DFT results

According to r2SCAN, Al_Ge in a sheet of Sb2Ge3O9 (1-in-6 replacement) has a unit-cell edge length a of 7.360 Å, a lattice parameter b of 7.263 Å, a geometric thickness (center to center of the outermost atoms) of 4.791 Å, an average bond length at the dopant site (4 nearest neighbors) of 1.747 Å and an areal strain based on area per atom of 2.176 %. At the PBE level, w-BN shows a unit-cell edge length a of 2.555 Å, a unit cell dimension c of 4.225 Å, a density of 3.452 g/cm³, a mean distance to the closest neighbouring atom of 1.567 Å and a mean N–neighbor distance (4 nearest neighbors) of 1.571 Å. Experiment gives it a = 2.55, c = 4.213 Å (w-BN, 298 K, X-ray structural analysis) and a density of 3.49 g/cm³ (wurtzite, 296 K). According to PBE, Ge_Al in ordered In0.5Al0.5P (P-4m2, no. 115) (1-in-8 replacement) has a unit-cell edge length a of 4.058 Å, a unit cell dimension c of 5.742 Å, an average bond length at the dopant site (4 nearest neighbors) of 2.481 Å and a relative change in volume per atom of 0.915 %. According to PBEsol, Se_Sb (site 3 of 5) in ordered Ga0.2Al0.8Sb (R3m, no. 160) (1-in-20 replacement) has a unit-cell edge length a of 4.359 Å, a unit cell dimension c of 52.94 Å, an average bond length at the dopant site (4 nearest neighbors) of 2.611 Å and a relative change in volume per atom of -0.551 %. At the PBEsol level, a nanosheet of ordered FeS0.5Te0.5 (remark: doubtful) shows a unit-cell edge length a of 3.671 Å, a mean distance to the closest neighbouring atom of 2.218 Å, a geometric thickness (center to center of the outermost atoms) of 2.730 Å and a mean Te–neighbor distance (4 nearest neighbors) of 2.456 Å. According to rVV10, a (100) surface slab of InSb (roughly 12 angstroms thick) has a unit-cell edge length a of 3.170 Å, a lattice parameter b of 5.805 Å, a mean distance to the closest neighbouring atom of 3.057 Å and a geometric thickness (center to center of the outermost atoms) of 10.23 Å. At the r2SCAN level, Ti2NbVN4 (Pmmm) shows a unit-cell edge length a of 3.001 Å, a lattice parameter b of 4.269 Å and a unit cell dimension c of 6.021 Å. At the r2SCAN level, N substituting for B (site 1 of 2) in Ta3V3B4 (P2/m) (25% N) shows a unit-cell edge length a of 5.961 Å, a lattice parameter b of 3.129 Å, a unit cell dimension c of 5.942 Å, an average distance from the dopant site to its nearest neighbor of 2.137 Å and a relative change in volume per atom of -1.819 %. At the PBEsol level, O_N in willemite-II Si3N4 (I-43d, no. 220) (1-in-16 replacement) shows a unit-cell edge length a of 6.474 Å, an average bond length at the dopant site (3 nearest neighbors) of 1.820 Å and a relative change in volume per atom of 0.785 %. At the PBE level, O_N in CrN (I4/mmm, no. 139) (1-in-16 replacement) shows a unit-cell edge length a of 2.937 Å, a unit cell dimension c of 4.124 Å, an average bond length at the dopant site (6 nearest neighbors) of 2.137 Å and a relative change in volume per atom of 0.610 %. According to LDA, Al3AsSb2 (I-4m2, no. 119) (remark: doubtful) has a unit-cell edge length a of 4.205 Å and a unit cell dimension c of 17.82 Å. According to PBE, In3NPAs (P3m1, no. 156) has a unit-cell edge length a of 4.046 Å and a unit cell dimension c of 10.06 Å. According to rev-vdW-DF2, AlB2N3 (Cm, no. 8) has a unit-cell edge length a of 4.639 Å, a lattice parameter b of 7.941 Å and a unit cell dimension c of 3.192 Å. According to PBE, ordered W0.5Mo0.5O3 (P4mm, no. 99) has a unit-cell edge length a of 5.331 Å and a unit cell dimension c of 4.067 Å. At the PBE level, TiNb2Mo5 (Cm, no. 8) (at a (001) biaxial strain of -2.4%, indices referred to the ordered structure's axes) shows a unit-cell edge length a of 9.360 Å, a lattice parameter b of 4.409 Å and a unit cell dimension c of 6.499 Å. According to PBEsol, S_C (next to 5 Ta and 1 Ti) in Ta3TiC4 (C2/m, no. 12) (doped with 6.25% sulfur) has a unit-cell edge length a of 10.44 Å, a lattice parameter b of 3.153 Å, a unit cell dimension c of 5.445 Å, an average bond length at the dopant site (6 nearest neighbors) of 2.417 Å and a relative change in volume per atom of 2.806 %. According to PBE, NaBi (P4/mmm) has a unit-cell edge length a of 3.443 Å and a unit cell dimension c of 4.912 Å. When NaBi (P4/mmm) is measured, a = 3.46 Å (tetragonally distorted CsCl (AuCu type), CsCl-like cell, one formula unit). At the PBE level, Si2CGe (R3m) shows a unit-cell edge length a of 3.433 Å, a unit cell dimension c of 18.07 Å, a density of 3.803 g/cm³, a mean distance to the closest neighbouring atom of 2.047 Å and a shortest interatomic distance d_min of 1.918 Å. At the PBEsol level, ordered Hf0.5Ti0.5O2 (P21212, no. 18) shows a unit-cell edge length a of 4.705 Å, a lattice parameter b of 5.080 Å, a unit cell dimension c of 5.627 Å, a density of 7.168 g/cm³, a mean distance to the closest neighbouring atom of 1.960 Å and a shortest interatomic distance d_min of 1.898 Å. In the lab, Hf0.5Ti0.5O2 (Pbcn) shows a density of 7.21 g/cm³. According to PBE, BeZnO2 (I-42d, no. 122) has a unit-cell edge length a of 4.302 Å and a unit cell dimension c of 8.017 Å. At the PBEsol level, ordered Mg0.25Cd0.5Zn0.25O (P3m1, no. 156) shows a unit-cell edge length a of 3.389 Å and a unit cell dimension c of 11.17 Å. At the PBEsol level, GaAlO3 (R3m) shows a unit-cell edge length a of 3.076 Å, a unit cell dimension c of 17.54 Å, a density of 5.013 g/cm³, a mean distance to the closest neighbouring atom of 1.888 Å and a shortest interatomic distance d_min of 1.776 Å. At the PBEsol level, CrWN2 (Pmm2, no. 25) shows a unit-cell edge length a of 2.740 Å, a lattice parameter b of 2.774 Å and a unit cell dimension c of 4.767 Å. According to PBEsol, Ti_Sc (site 1 of 2) in ordered Sc0.6In0.4N (R-3m, no. 166) (doped with 11.1% titanium) has a unit-cell edge length a of 3.203 Å, a unit cell dimension c of 39.09 Å, an average bond length at the dopant site (6 nearest neighbors) of 2.176 Å and a relative change in volume per atom of -1.374 %. According to PBEsol, Co_Ru in LaRu2P2 (I4/mmm, no. 139) (1-in-10 replacement) has a unit-cell edge length a of 3.973 Å, a unit cell dimension c of 10.75 Å, an average bond length at the dopant site (4 nearest neighbors) of 2.254 Å and a relative change in volume per atom of -0.629 %. At the PBE level, LiSn (P2/m) shows a unit-cell edge length a of 5.141 Å, a lattice parameter b of 3.240 Å, a unit cell dimension c of 7.775 Å, a density of 5.015 g/cm³, a mean distance to the closest neighbouring atom of 2.996 Å and a conventional unit cell angle β of 105.5 deg. When it is measured, a = 5.17, b = 3.18, c = 7.74 Å (X-ray diffraction, on the paper's own axes). According to PBEsol, Nb2CN (P4/mmm, no. 123) has a unit-cell edge length a of 3.118 Å, a unit cell dimension c of 4.420 Å, a density of 8.187 g/cm³, a mean distance to the closest neighbouring atom of 2.205 Å and a shortest interatomic distance d_min of 2.205 Å. According to r2SCAN, La_Y (site 2 of 2) in ordered YTa0.5Nb0.5O4 (C2, no. 5) (1-in-4 replacement) has a unit-cell edge length a of 7.102 Å, a lattice parameter b of 11.11 Å, a unit cell dimension c of 5.105 Å, an average bond length at the dopant site (8 nearest neighbors) of 2.461 Å and a relative change in volume per atom of 3.103 %. According to PBEsol, vacancy-ordered double perovskite Rb2SnCl6 (Fm-3m) has a unit-cell edge length a of 10.09 Å. When Rb2SnCl6 (Fm-3m) is measured, a = 10.02 Å (single crystal, 105 K, single-crystal X-ray diffraction). According to r2SCAN, Sc5Si3 (P63/mcm, no. 193) has a unit-cell edge length a of 7.896 Å and a unit cell dimension c of 5.840 Å. As measured, Sc5Si3 (P63/mcm) has a = 7.861, c = 5.812 Å (Mn5Si3 type). According to PBE, P substituting for Si (site 2 of 3) in Ti2Si3C5 (R3m) (16.7% P) has a unit-cell edge length a of 3.156 Å, a unit cell dimension c of 39.87 Å, an average bond length at the dopant site (4 nearest neighbors) of 1.886 Å and a relative change in volume per atom of -0.644 %. According to PBEsol, a (110) surface slab of LiZnP (roughly 8 angstroms thick) has a unit-cell edge length a of 4.019 Å, a lattice parameter b of 5.684 Å, a mean distance to the closest neighbouring atom of 2.400 Å and a geometric thickness (center to center of the outermost atoms) of 6.484 Å.